Calculated properties

Within r2SCAN, CeRhIn (P-62m, #189) (+1.5% biaxial strain in the (0001) plane) is found to have a length of lattice vector a of 7.689 Å, a length of lattice vector c of 3.865 Å, a density ρ of 9.008 g/cm^3, an average nearest-neighbour interatomic distance of 2.875 Å, a shortest Rh nearest-neighbour distance of 2.742 Å and a longest Rh–neighbour distance in the first coordination sphere of 3.020 Å. In the lab, unstrained CeRhIn (Fe2P type, P-62m) shows a = 7.547, c = 4.05 Å.
C6H10INO2 (P-1) was studied in HSE06+D3, where its length of lattice vector a equals 5.948 Å, its unit-cell parameter b equals 6.669 Å, its length of lattice vector c equals 11.72 Å, its density ρ equals 2.086 g/cm^3 and its average nearest-neighbour interatomic distance equals 1.181 Å. As measured, C6H10INO2 (P-1) has a = 6.165, b = 6.762, c = 11.761 Å (single crystal, 293 K, single-crystal X-ray diffraction, on the paper's own axes).
Fe₇Pt (Pmmm, #47) was studied in PBEsol, where its length of lattice vector a equals 2.851 Å, its unit-cell parameter b equals 4.092 Å, its length of lattice vector c equals 8.084 Å, its density ρ equals 10.32 g/cm^3 and its average nearest-neighbour interatomic distance equals 2.437 Å.
Pd₃Te₈ (R-3, #148) (+0.8% uniaxial strain along [0001]) was studied in r2SCAN, where its length of lattice vector a equals 9.471 Å, its length of lattice vector c equals 10.89 Å, its density ρ equals 7.889 g/cm^3, its average nearest-neighbour interatomic distance equals 2.690 Å, its shortest Te nearest-neighbour distance equals 2.674 Å and its longest Te–neighbour distance in the first coordination sphere equals 3.204 Å.